Calculated properties

C2 Cu1 In1 O6 (R-3) was studied in DFT (PBE), where its length of lattice vector a equals 4.850 Å, its unit cell dimension c equals 16.09 Å, its mass density equals 4.534 g/cm³, its mean NN distance equals 1.487 Å, its minimum first-shell coordination distance d_min of In equals 2.203 Å and its first-shell In bond distance (max.) equals 2.203 Å. Within DFT (PBE), B20 CoSi (P213) (+2% uniaxial strain along [001]) (remark: without LO-TO splitting) is found to have a highest optical phonon frequency at Γ of 422 cm^-1. In experiments on unstrained CoSi (B20 cubic, P213), the highest zone-centre phonon is 423.4 cm⁻¹ (single crystal, 40 K, inelastic neutron scattering). Within DFT (PBEsol), MnFeSn (P63/mmc) is found to have a theoretical energy gap of 0.00 eV. Ag2 As1 I1 Pb1 (P3m1) (+0.75% biaxial strain in the (0001) plane) was studied in MACE-MPA-0 (machine-learned potential), where its E(ε) − E(0) equals 0.486 meV per atom and its average in-plane stress (σ_xx + σ_yy)/2 (tensile > 0) equals 0.349 GPa. Within LAK, ZrTiGe2Si2 (F222) is found to have an average DOS within approximately ±0.2 eV of the Fermi level of 0.331 states/eV per atom. Within DFT (PBEsol), Li1 Na2 O4 Sb1 (P-6m2) is found to have a softest optical mode frequency at q = 0 (negative if unstable) of 103.1 cm^-1. Within PET-MAD-S 1.6 (machine-learned potential), O6 Sn1 Sr2 Ti1 (I4/m) (+1.5% uniaxial strain along [001]) is found to have a volume per atom of 12.7 Å3/atom. Al1 Hf4 N3 (P63/mmc) was studied in MACE-MPA-0 (machine-learned potential), where its volume per atom equals 13.6 Å3/atom.